crystal	symmetry	case	measured	theory	result
Hg2Be3Se3	Pmm2	-	-	r²SCAN+rVV10, with independent particles	film k at 193 nm 1.58; refractive index n of the film at 193 nm 2.98; thickness for OD 3 at 193 nm 64 nm
HoScPd	Pnma	(013) surface	-	DFT (r2SCAN)	E_vac − EF 3.44 eV
spinel zirconium(IV) nitride	-	-	-	TASK	computed difference between the minimum direct gap and the fundamental gap with the TASK functional 0.20 eV
Sr3Pb2Ti6SnO18	P3m1	-	-	a switching path (energies and Berry phases in r²SCAN)	ideal switching field 4.4 MV/cm
lutetium pyrosilicate (Lu2Si2O7)	P21/c	-	-	DFT (r2SCAN)	B0 153 GPa
C1b MnAuSn	-	double counting: fixed, bands: r2scan, kelvin: 600, wavelength: 5000	-	r²SCAN+DMFT at 600 K with a fixed double counting	Eg from paramagnetic DMFT optics 0.0 eV; DMFT reflectance at 5000 nm 82 %; DMFT absorption coefficient at 5000 nm 25.3 per μm; ratio of DMFT to DFT optical spectral weight up to 0.5 eV 112 %; DMFT solar absorptance of a flat surface 37 %; daylight transmittance of a 10 nm film of the metal from dynamical mean-field theory 27 %
Zn6Mn5Ge3N14	R3	j: 0.85, double counting: fixed, bands: r2scan, kelvin: 600, wavelength: 5000	-	r²SCAN+DMFT at 600 K with J = 0.85 eV, no U on the anions and a fixed double counting, paramagnetic, from the conductivity under 0.5 eV	DMFT plasma frequency from the optical conductivity below 0.5 eV 2.22 eV
BiAs3O6	P213	temperature: 300	-	DFT (r2SCAN)	highest principal lattice thermal conductivity (LTC) at 300 K from an r2SCAN phonon BTE calculation 0.38 W m⁻¹ K⁻¹; mean κ_lat at 300 K with no phonon–isotope scattering (r2SCAN phonon BTE) 0.38 W m⁻¹ K⁻¹; four-phonon scattering fraction for heat-carrying modes at 300 K from the Boltzmann transport equation with r2SCAN 21.9 %; phonon MFP at 50% of cumulative κL at 300 K from the Boltzmann transport equation with r2SCAN 1.9 nm; κ_lat along the a axis at 300 K from the phonon Boltzmann equation in r2SCAN 0.38 W m⁻¹ K⁻¹; b-axis κl at T = 300 K obtained by solving the BTE with the r²SCAN functional 0.38 W m⁻¹ K⁻¹
ZrTe3	P21/m	-	volume = 28.95 Å³/atom (293 K, diffraction)	r²SCAN+rVV10	mean atomic volume 29.5 Å³/atom
Bi2Ta8O7	I4/mmm	-	-	DFT (r2SCAN)	magnetization M 0.00 μB/atom
NbRuSn	F-43m	-	-	DFT (r2SCAN)	theoretical density 8.76 g/cm^3; energy relative to competing phases 145 meV atom⁻¹; cohesive energy Ec 5.52 eV atom⁻¹; DOS at EF 1.52 per eV per atom
RaSnF6	R-3	-	-	DFT (r2SCAN)	computed energy band gap 6.29 eV
W2ReTc	Fm-3m	(110) surface	-	DFT (PBEsol)	E_vac − EF 4.96 eV
EuZnIn	Pnma	-	-	DFT (r2SCAN)	mean atomic volume 24.9 Å³/atom
RuAs4	C2/c	-	-	r²SCAN+rVV10	energy relative to competing phases 47 meV atom⁻¹
K3OI	Pm-3m	temperature: 900, bands: hse06, carriers: holes, doping: 19	-	strained cells' levels (r²SCAN, without spin-orbit coupling)	hole deformation potential 1.9 eV